Computed values

With PET-MAD-S 1.6+D3(BJ) (machine-learned potential), we obtain for Ga4SSe2Te in P3m1 (biaxial ε∥ = -1.5%, (0001) plane) (remark: without LO-TO splitting) a highest zone-center phonon of 334 cm-1.
With MACE-MPA-0 (machine-learned potential), we obtain for N8Sn3Zr3 in R3 (remark: without LO-TO splitting) a highest zone-center phonon of 613 cm-1.
Calculations on FeMn3NiPd3 in Imm2 with PET-OMat-S (machine-learned potential) (remark: not the ground state; without LO-TO splitting) yield a highest zone-center phonon of 238 cm-1.
Calculations on PdSn in P63/mmc with r²SCAN (remark: without LO-TO splitting) yield a highest zone-center phonon of 212 cm-1.
With rev-vdW-DF2, we obtain for theta-TaN in P-6m2 (remark: without LO-TO splitting) a highest zone-center phonon of 549 cm-1.
Calculations on tin monocarbide in R-3m with PBE (remark: without LO-TO splitting) yield a highest zone-center phonon of 800 cm-1.
Calculations on CGe8Si3 in Pm with PET-OMat-S (machine-learned potential) (remark: without LO-TO splitting) yield a highest zone-center phonon of 574 cm-1.
Calculations on NiHg4 in Im-3m (at 4.5 GPa) with r²SCAN (remark: without LO-TO splitting) yield a highest zone-center phonon of 237 cm-1.
With bond-order (force field), we obtain for Cd2ZnTe3 in Imm2 (+0.75% uniaxial strain along [001]) (remark: without LO-TO splitting) a highest zone-center phonon of 232 cm-1.
With r²SCAN, we obtain for rock-salt scandium monosulphide (biaxial ε∥ = +1%, (001) plane) (remark: without LO-TO splitting) a highest zone-center phonon of 323 cm-1.
Calculations on HfO6Pb2Zr in P4mm with MACE-MPA-0 (machine-learned potential) (remark: without LO-TO splitting) yield a highest zone-center phonon of 726 cm-1.
With PBE, we obtain for Al2AsP in P-4m2 (remark: without LO-TO splitting) a highest zone-center phonon of 403 cm-1.
With PET-OMat-S (machine-learned potential), we obtain for N7Nb2Ti5 in C2/m (remark: without LO-TO splitting) a highest zone-center phonon of 596 cm-1.
Calculations on GeO4Sn in Cmmm with PET-MAD-S 1.6 (machine-learned potential) (remark: without LO-TO splitting) yield a highest zone-center phonon of 802 cm-1.
With PBE, we obtain for δ′-niobium mononitride in P6_3/mmc (uniaxially strained by +3% along [0001]) (remark: without LO-TO splitting) a highest zone-center phonon of 605 cm-1.
Calculations on AlN2Sc in P-3m1 with PET-OMAD-S (machine-learned potential) (remark: without LO-TO splitting) yield a highest zone-center phonon of 738 cm-1.
Calculations on AsInPTl in Pmm2 with PET-OMat-S (machine-learned potential) (remark: without LO-TO splitting) yield a highest zone-center phonon of 274 cm-1.
With SevenNet-l3i5 (machine-learned potential), we obtain for GeNi6Pd2Si3 in Pm (remark: without LO-TO splitting) a highest zone-center phonon of 378 cm-1.
With PBEsol, we obtain for HgMgS3Zn in P3m1 (biaxial ε∥ = -2.4%, (0001) plane) (remark: without LO-TO splitting) a highest zone-center phonon of 377 cm-1.
With PET-MAD-S 1.6 (machine-learned potential), we obtain for Li2O in Fm-3m (-2% biaxial strain in the (111) plane) (remark: without LO-TO splitting) a highest zone-center phonon of 586 cm-1. In experiments on unstrained Li2O (antifluorite, Fm-3m), the highest zone-centre phonon is 520 cm⁻¹ (powder, Raman spectroscopy).
Calculations on WMoCo6 in P-6m2 with EAM (force field) (remark: without LO-TO splitting) yield a highest zone-center phonon of 293 cm-1.
With PBE, we obtain for AgAlCoRu in F-43m (remark: without LO-TO splitting) a highest zone-center phonon of 266 cm-1.
With PBEsol, we obtain for AlN3Sc2 in P-3m1 (remark: without LO-TO splitting) a highest zone-center phonon of 698 cm-1.
With PBE+D3(BJ), we obtain for 1T-TiSe2 in P-3m1 (+1.5% biaxial strain in the (0001) plane, other dimensions held) (remark: without LO-TO splitting) a highest zone-center phonon of 301 cm-1.